Task: estimate the DFT-PBEsol result for In2ZnSiO6 (P-6m2) (remark: doubtful: it includes the strain energy of another functional's geometry).
Answer: ΔH_f -1.8 eV atom⁻¹

Q: What does DFT-PBEsol give for ordered Si0.5Ge2.5N4 (I-4) (+1.5% biaxial strain in the (001) plane)?
A: The out-of-plane strain ε_⊥ for the (001) orientation is -1.698 %.

Q: What does LDA (VWN) give for ordered WS1.5Se0.5 (Cm) (+2% biaxial strain in the (100) plane)?
A: The computed lowest direct band-gap energy E_dir is 1.527 eV.

Task: estimate the DFT (r2SCAN) result for RuTiSr2O6 (P4/mmm) (on the lattice of Ba2TiRuO6) (remark: doubtful).
Answer: degree of spin polarisation around E_F -88.50 %

Task: estimate the DFT (r2SCAN) result for AlNO4 (P3121) (+3% shear strain between [0001] and [1-100]) (remark: doubtful).
Answer: hole effective mass (harmonic mean over directions) 6.033 m_0

Q: What does DFT (r2SCAN) give for Zr2HfGeO8 (Amm2) (at 4.5 GPa)?
A: The atomic volume is 11 Å^3/atom.

Task: estimate the HSE06@PBE result for a two-dimensional (2D) nanosheet of Sb2Te3 (+1% uniaxial strain in its plane, at right angles to a shortest lattice vector).
Answer: computed lowest direct band-gap energy E_dir 1.154 eV

Q: What does DFT-PBE give for ordered Sc0.5Al0.5N (P4/mmm)?
A: The atomic volume is 10 Å^3/atom.

Task: estimate the GFN1-xTB (tight binding) result for Cu.
Answer: arithmetic mean of the Voigt and Reuss shear moduli 18.56 GPa, Young's modulus (Voigt–Reuss–Hill average) 51.27 GPa, C11 87.59 GPa, C12 64.35 GPa, C44 25.39 GPa and VRH Poisson's ratio 0.382
Experimentally, Cu (Fm-3m) has a shear modulus of 46 GPa (fcc), a Young's modulus of 130 GPa (fcc, 298 K), a C11 of 169 GPa, a C12 of 121.4 GPa (cubic, single crystal, 298 K), a C44 of 75.6 GPa (fcc, single crystal, 298 K) and a Poisson's ratio of 0.35 (fcc, 293 K).

Q: What does PET-OMat-S (machine-learned potential) give for ordered PtGe0.5Si0.5 (P21/m) (+1% biaxial strain in the (010) plane)?
A: The atomic volume is 16 Å^3/atom.

Q: What does GW (G0W0 from LDA) give for Mg2PBr (P3m1) (-3.6% biaxial strain in the (0001) plane)?
A: The computed band gap is 2.6 eV.

Q: What does PET-OMat-S+D3(BJ) (machine-learned potential) give for Ta2NbAsO10 (Amm2) (+1.5% biaxial strain in the (001) plane)?
A: The atomic volume is 17 Å^3/atom.

Task: estimate the DFT-PBEsol result for Al3Zr3C5 (P63/mmc) (-3.6% biaxial strain in the (11-20) plane).
Answer: lattice constant a 3.263 Å, c-axis lattice parameter 26.48 Å, volumetric mass density 5.486 g/cm3, avg. NN distance r_NN 2.084 Å, shortest bond length from C to its first coordination sphere 1.910 Å and longest center-to-vertex distance in the C coordination polyhedron 2.345 Å
In the lab, unstrained Al3Zr3C5 (P63/mmc) shows a = 3.347, c = 27.642 Å (powder, X-ray diffraction) and a density of 5.02 g/cm³ (ceramic).

Q: What does hybrid DFT (HSE06) give for Al2BP3 (C2221) (C2221 order) (remark: doubtful: it includes the strain energy of another functional's geometry)?
A: The energy relative to the I-4m2 ordering is -82.17 meV/atom.

Q: What does DFT-PBE give for Au (-0.8% biaxial strain in the (001) plane)?
A: The electronic density of states near the Fermi level (within about 0.2 eV) is 0.282 states/eV per atom and the average band velocity magnitude at E_F is 13.48 10⁵ m/s.

Q: What does SCAN give for delafossite InCuO2 (remark: doubtful)?
A: The hole effective mass (harmonic mean over directions) is 3.184 m_0.